Compound & Space group & Case & Method & Remark & Result & measured \\
\hline
AsCs2SbSr2 & P4mm, no. 99 & - & HSE06 hybrid DFT & - & calculated largest eigenvalue gap in the neighborhood of the Fermi level 1.802 eV; calculated E_LUMO − E_HOMO 1.802 eV & - \\
Sr2ZnWO6 & I4/m & - & HISS & - & calculated largest eigenvalue gap in the neighborhood of the Fermi level 5.463 eV; calculated E_LUMO − E_HOMO 5.463 eV & - \\
Cd2HgTe4Zn & Pmm2, no. 25 & neutral zinc vacancy, 32-atom cell & HSE06 hybrid DFT & - & calculated largest eigenvalue gap in the neighborhood of the Fermi level 1.109 eV & - \\
BiLaLi2Se4 & P2/m, no. 10 & phosphorus-on-selenium substitution (next to 2 Bi, 1 La and 3 Li), 1 in 16 & DFT (PBEsol) & - & calculated largest eigenvalue gap in the neighborhood of the Fermi level 1.241 eV; calculated E_LUMO − E_HOMO 0.000 eV & - \\
Ag2O4SiZn & Pc, no. 7 & - & GW (G0W0@PBEsol) & - & calculated largest eigenvalue gap in the neighborhood of the Fermi level 1.856 eV; calculated E_LUMO − E_HOMO 1.856 eV & - \\
La4O9Y2 & Cm, no. 8 & - & DD-RSH-CAM & - & calculated largest eigenvalue gap in the neighborhood of the Fermi level 6.518 eV; calculated E_LUMO − E_HOMO 6.518 eV & - \\
MgPb3S6Sn2 & P3m1, no. 156 & selenium-on-sulfur substitution (site 6 of 6), 1 in 18 & HSE06 hybrid DFT & doubtful: the cells may differ in a second way, such as a distortion that only some of them made, so their differences needn't come from the stated change & calculated largest eigenvalue gap in the neighborhood of the Fermi level 1.063 eV; calculated E_LUMO − E_HOMO 1.063 eV & - \\
As5Ga4In2P & P3m1, no. 156 & - & HSE06 hybrid DFT & - & calculated largest eigenvalue gap in the neighborhood of the Fermi level 0.783 eV; calculated E_LUMO − E_HOMO 0.783 eV & - \\
Cs2CuF6K & Fm-3m, no. 225 & - & PBE0-1/3 & doubtful & calculated largest eigenvalue gap in the neighborhood of the Fermi level 6.325 eV & - \\
baddeleyite-type O2Ti & P2_1/c, no. 14 & copper-on-titanium substitution, 1 in 8 & HSE06 hybrid DFT & - & calculated largest eigenvalue gap in the neighborhood of the Fermi level 2.067 eV; calculated E_LUMO − E_HOMO 1.040 eV; M_tot per cell 1 μ_B; largest on-site spin moment 0.568 μ_B & undoped O2Ti (phase not stated): band gap 3.0 eV (bulk) \\
HgSe3Zn2 & Cc, no. 9 & arsenic-on-selenium substitution (site 2 of 3), 1 in 18 & HSE06 hybrid DFT & - & calculated largest eigenvalue gap in the neighborhood of the Fermi level 1.218 eV; calculated E_LUMO − E_HOMO 0.000 eV & - \\
Cd2CuGaTe4 & I-42m, no. 121 & - & DFT (PBEsol) & - & calculated largest eigenvalue gap in the neighborhood of the Fermi level 0.339 eV; calculated E_LUMO − E_HOMO 0.339 eV & - \\
O6Sr2TeZn & C2/m, no. 12 & silver-on-zinc substitution, 1 in 4 & HSE06 hybrid DFT & doubtful & calculated largest eigenvalue gap in the neighborhood of the Fermi level 1.789 eV & undoped O6Sr2TeZn (C2/m): band gap 4.14 eV (powder, 298 K, diffuse reflectance) \\
Sn3GeO8 & Pmmm & P substituting for O (site 4 of 4), 1 in 16 & LAK & - & calculated largest eigenvalue gap in the neighborhood of the Fermi level 0.407 eV; calculated E_LUMO − E_HOMO 0.000 eV & - \\
MgSe2TeZn2 & Imm2, no. 44 & gold-on-magnesium substitution, 1 in 5 & HSE06 hybrid DFT & - & calculated largest eigenvalue gap in the neighborhood of the Fermi level 0.965 eV; calculated E_LUMO − E_HOMO 0.624 eV; M_tot per cell 1 μ_B; largest on-site spin moment 0.205 μ_B & - \\
CdMg2O5Zn2 & Imm2, no. 44 & copper-on-zinc substitution (site 1 of 2), 1 in 10 & HSE06 hybrid DFT & - & calculated largest eigenvalue gap in the neighborhood of the Fermi level 2.368 eV; calculated E_LUMO − E_HOMO 2.368 eV; M_tot per cell 1 μ_B; largest on-site spin moment 0.780 μ_B & - \\
hexagonal Gd2O3 & - & selenium-on-oxygen substitution (4-fold site), 1 in 18 & HSE06 hybrid DFT & - & calculated largest eigenvalue gap in the neighborhood of the Fermi level 4.164 eV; calculated E_LUMO − E_HOMO 4.164 eV; M_tot per cell 84 μ_B; largest on-site spin moment 6.948 μ_B & undoped Gd2O3 (bixbyite, Ia-3): band gap 5.3 eV \\
vacancy-ordered double perovskite Cs2TeBr6 & Fm-3m & neutral Br vacancy, 36-atom cell & HSE06 hybrid DFT & - & calculated largest eigenvalue gap in the neighborhood of the Fermi level 1.464 eV; calculated E_LUMO − E_HOMO 1.464 eV; M_tot per cell 1 μ_B; largest on-site spin moment 0.458 μ_B & undoped Cs2TeBr6 (Fm-3m): optical gap 2.2 eV (optical) \\
Ba2CaSe4Sr & P2/m, no. 10 & neutral selenium vacancy (next to 3 Ba, 1 Ca and 2 Sr), 32-atom cell & HSE06 hybrid DFT & doubtful: the moment doesn't fit the electron count, so bands are partly filled on this k-mesh & calculated largest eigenvalue gap in the neighborhood of the Fermi level 1.871 eV; calculated E_LUMO − E_HOMO 0.000 eV; M_tot per cell 1 μ_B; largest on-site spin moment 0.014 μ_B & - \\
Ba2LaNbO6 & C2/m & Pb substituting for Nb, 1 in 4 & HSE06 hybrid DFT & - & calculated largest eigenvalue gap in the neighborhood of the Fermi level 3.512 eV; calculated E_LUMO − E_HOMO 0.000 eV; M_tot per cell 1 μ_B; largest on-site spin moment 0.176 μ_B & - \\
AlKS2 & C2, no. 5 & tin-on-aluminum substitution (site 2 of 2), 1 in 8 & HSE06 hybrid DFT & - & calculated largest eigenvalue gap in the neighborhood of the Fermi level 1.739 eV; calculated E_LUMO − E_HOMO 1.189 eV; M_tot per cell 1 μ_B; largest on-site spin moment 0.182 μ_B & - \\
CoMn2O6Ti & R3, no. 146 & - & HSE06 hybrid DFT & - & calculated largest eigenvalue gap in the neighborhood of the Fermi level 2.211 eV; calculated E_LUMO − E_HOMO 2.211 eV; largest on-site spin moment 4.492 μ_B & - \\
clinopyroxene MgGeO3 & C2/c & Si substituting for Ge, 1 in 8 & r2SCAN+D3(BJ) & doubtful: the cell isn't fully relaxed & calculated largest eigenvalue gap in the neighborhood of the Fermi level 3.658 eV; calculated E_LUMO − E_HOMO 3.658 eV & undoped MgGeO3 (Pbca): optical gap 5.68 eV (polycrystal, 295 K, diffuse reflectance) \\
ILiO3 & P3, no. 143 & - & B3LYP & - & calculated largest eigenvalue gap in the neighborhood of the Fermi level 5.587 eV; calculated E_LUMO − E_HOMO 5.587 eV & ILiO3 (P63): band gap 4.43 eV (experimental indirect gap at room temperature) \\
Ca2Cl2NiO10Te4 & P-1, no. 2 & neutral oxygen vacancy (site 5 of 5), 38-atom cell & r2SCAN0 & - & calculated largest eigenvalue gap in the neighborhood of the Fermi level 3.485 eV; calculated E_LUMO − E_HOMO 3.485 eV; M_tot per cell 4 μ_B; largest on-site spin moment 1.763 μ_B & - \\
NaLaC2O6 & Pmc21 & Ge substituting for C (site 1 of 2), 1 in 8 & HSE06 hybrid DFT & doubtful: the cell isn't fully relaxed & calculated largest eigenvalue gap in the neighborhood of the Fermi level 6.096 eV; calculated E_LUMO − E_HOMO 6.096 eV & - \\
Cd3Mg3S2Te4 & P1, no. 1 & phosphorus-on-sulfur substitution (next to 2 Cd and 2 Mg), 1 in 6 & HSE06 hybrid DFT & - & calculated largest eigenvalue gap in the neighborhood of the Fermi level 1.050 eV; calculated E_LUMO − E_HOMO 0.653 eV; M_tot per cell 1 μ_B; largest on-site spin moment 0.470 μ_B & - \\
BaCuTe3Y & Cmcm, no. 63 & - & HSE06 hybrid DFT & - & calculated largest eigenvalue gap in the neighborhood of the Fermi level 1.226 eV; calculated E_LUMO − E_HOMO 1.226 eV & - \\
ZnTiSiO5 & Cc & Bi substituting for Si, 1 in 4 & DFT-LDA & - & calculated largest eigenvalue gap in the neighborhood of the Fermi level 1.665 eV; calculated E_LUMO − E_HOMO 0.124 eV & - \\
HgNaSe & C2/m, no. 12 & - & DD-r2SCANH & - & calculated largest eigenvalue gap in the neighborhood of the Fermi level 2.530 eV; calculated E_LUMO − E_HOMO 2.530 eV & - \\
Th3As4 & I-43d & Bi substituting for As, 6.25% Bi & TASK & - & calculated largest eigenvalue gap in the neighborhood of the Fermi level 0.611 eV; calculated E_LUMO − E_HOMO 0.611 eV & undoped Th3As4 (I-43d): band gap 0.43 eV (experimental value quoted from the Gmelin handbook) \\
Al4As4GaP & P1, no. 1 & antimony-on-arsenic substitution (site 4 of 4), 1 in 12 & DD-r2SCANH & - & calculated largest eigenvalue gap in the neighborhood of the Fermi level 2.236 eV; calculated E_LUMO − E_HOMO 2.236 eV & - \\